Simulation summary

compound; space group; case; lab value; theory; remark; result
HfZr2TiS8; -; neutral S vacancy (site 1 of 8) in a sheet, 36-atom cell; -; r2SCAN+D3(BJ); -; "calculated largest E_g near the Fermi energy 1.527 eV; calculated electronic gap between occupied and empty levels 0.000 eV"
chalcopyrite silver thiogallate; I-42d, no. 122; Zn_Ag, 25% Zn substitution; undoped AgGaS2 (I-42d): band gap 2.7 eV; HSE; -; "calculated largest E_g near the Fermi energy 1.617 eV; calculated electronic gap between occupied and empty levels 0.000 eV"
H5 Pt1 Rb3; P4/mbm, no. 127; v_H⁰ (6-fold site), supercell of 36 atoms; -; r2SCAN+D3(BJ)-ATM; -; "calculated largest E_g near the Fermi energy 2.401 eV; calculated electronic gap between occupied and empty levels 0.466 eV"
pyrite-type GeN2; -; O_Ge, substitution level 1/16; -; r2SCAN+D3(BJ)-ATM; -; "calculated largest E_g near the Fermi energy 1.952 eV; calculated electronic gap between occupied and empty levels 0.532 eV"
Ga5 In1 S4 Se2; Cm, no. 8; Cl_Se (site 2 of 2), substitution level 1/6; -; HSE06+D3(BJ); -; "calculated largest E_g near the Fermi energy 1.429 eV; calculated electronic gap between occupied and empty levels 0.000 eV"
orthorhombic black phosphorus; -; Cl_P, substitution level 1/24; undoped P (black phosphorus, Cmce): band gap 0.3 eV (bulk); HSE06+D3(BJ); -; "calculated largest E_g near the Fermi energy 0.402 eV; calculated electronic gap between occupied and empty levels 0.000 eV"
WO3 (tungsten(VI) oxide); P4/nmm, no. 129; -; WO3 (P21/c): band gap 2.8 eV (n-type); HSE; -; "calculated largest E_g near the Fermi energy 1.760 eV; calculated electronic gap between occupied and empty levels 1.760 eV"
In3AlAs4; Cm; -; -; HSE; -; "calculated largest E_g near the Fermi energy 0.784 eV; calculated electronic gap between occupied and empty levels 0.784 eV"
K2NiF4-type Ca2SiO4; I4/mmm; W substituting for Si, 1 in 5; -; r2SCAN+rVV10; doubtful: the run may have ended in a false, metastable or unconverged electronic or spin state; "calculated largest E_g near the Fermi energy 2.878 eV; calculated electronic gap between occupied and empty levels 0.000 eV"
Sr2CdAs2; Cmc21; neutral As vacancy (8-fold site), 30-atom cell; -; AM05; -; "calculated largest E_g near the Fermi energy 0.536 eV; calculated electronic gap between occupied and empty levels 0.026 eV"
Mg2C3 (magnesium sesquicarbide); C2/m, no. 12; P_C (5-fold site), substitution level 1/24; -; mBEEF; -; "calculated largest E_g near the Fermi energy 0.941 eV; calculated electronic gap between occupied and empty levels 0.000 eV"
Ba2 Ga1 In1 O5; Ima2, no. 46; Hg_Ga, substitution level 1/4; -; DSH; doubtful: the k-mesh, or the interpolation on it, may be too coarse; "calculated largest E_g near the Fermi energy 2.769 eV; calculated electronic gap between occupied and empty levels 0.969 eV"
ZrIBr2; Amm2; Te substituting for Br (site 1 of 3), 1 in 16; -; HSE06+D3(BJ); doubtful; calculated largest E_g near the Fermi energy 0.205 eV
Ga1 In5 N6; Cm, no. 8; v_In⁰ (site 3 of 5), supercell of 36 atoms; -; HSE; -; "calculated largest E_g near the Fermi energy 0.696 eV; calculated electronic gap between occupied and empty levels 0.696 eV; total spin moment per cell 3 μ_B; largest local spin magnetic moment μ_spin 0.738 μ_B"
delafossite AgInO2; R-3m; Pd substituting for In, 1 in 7; undoped AgInO2 (3-layer polytype, R-3m): band gap 2.05 eV (powder, diffuse reflectance); r2SCAN+D3(BJ)-ATM; -; "calculated largest E_g near the Fermi energy 0.898 eV; calculated electronic gap between occupied and empty levels 0.000 eV"
PNO; Cc; -; -; r²SCAN; -; "calculated largest E_g near the Fermi energy 5.772 eV; calculated electronic gap between occupied and empty levels 5.772 eV"
Cd4 Mg1 Se1 Te4; Cm, no. 8; As_Te (site 3 of 4), substitution level 1/12; -; HSE; -; "calculated largest E_g near the Fermi energy 1.569 eV; calculated electronic gap between occupied and empty levels 0.000 eV"
Br2 Cl4 Cs2 Te1; I4/mmm, no. 139; v_Cl⁰, supercell of 36 atoms; -; GGA-PBEsol; doubtful; calculated largest E_g near the Fermi energy 0.916 eV
MgSeO3; Pnma; S substituting for O (site 2 of 2), 1 in 24; -; GGA-PBEsol; -; "calculated largest E_g near the Fermi energy 3.297 eV; calculated electronic gap between occupied and empty levels 3.297 eV"
4H-lead(II) iodide; P63mc, no. 186; Bi_Pb, 25% Bi substitution; PbI2 (P63mc): band gap 2.46 eV (nanostructure, 6 nm, band-edge photoluminescence peak wavelength); r2SCAN+D3(BJ); doubtful: the moment doesn't fit the electron count, so bands are partly filled on this k-mesh; "calculated largest E_g near the Fermi energy 1.373 eV; calculated electronic gap between occupied and empty levels 0.000 eV"
Hf1 Pt1 Se8 Zr2; P2/m, no. 10; -; -; r2SCAN+D3(BJ); -; "calculated largest E_g near the Fermi energy 0.704 eV; calculated electronic gap between occupied and empty levels 0.704 eV"
ordered In0.2Al0.8N; Imm2, no. 44; v_N⁰ (next to 3 Al and 1 In), supercell of 50 atoms; In0.2Al0.8N (alloy, P63mc): band gap 4.24 eV (film, along c, 300 K, spectroscopic ellipsometry); HSE; -; "calculated largest E_g near the Fermi energy 2.433 eV; calculated electronic gap between occupied and empty levels 0.904 eV; total spin moment per cell 1 μ_B; largest local spin magnetic moment μ_spin 0.068 μ_B"
SiN2; Pa-3; Cl substituting for Si, 1 in 16; -; GGA-PBEsol; -; "calculated largest E_g near the Fermi energy 2.426 eV; calculated electronic gap between occupied and empty levels 0.087 eV"
SnSe2 (tin(IV) selenide); -; Bi_Se in a sheet, substitution level 1/24; -; HSE; -; "calculated largest E_g near the Fermi energy 0.865 eV; calculated electronic gap between occupied and empty levels 0.000 eV"